A neutral gallium vacancy defect in Ga2InSb3 (No. 8) (30-atom cell) was studied in GGA-PBE, where its average outward displacement of the defect's nearest neighbors equals -0.319 Å and its greatest distance moved by any host atom equals 0.346 Å.
Ga3AlP3As (No. 38) was studied in r²SCAN (remark: doubtful: it includes the strain energy of another functional's geometry), where its formation energy equals -0.55 eV atom⁻¹.
Within PET-OMAD-S+D3(BJ) (machine-learned potential), Sb4Se3Te3 (010) (No. 12) (6.2 Å film) is found to have a γ_surf of 0.76 J/m².
In experiments on SnRb2Br3Cl3 (alloy, Fm-3m), the optical gap is 3.14 eV (diffuse reflectance). Within GW (G0W0@PBE), SnRb2Br3Cl3 (No. 42) is found to have a calculated band gap Eg of 3.97 eV.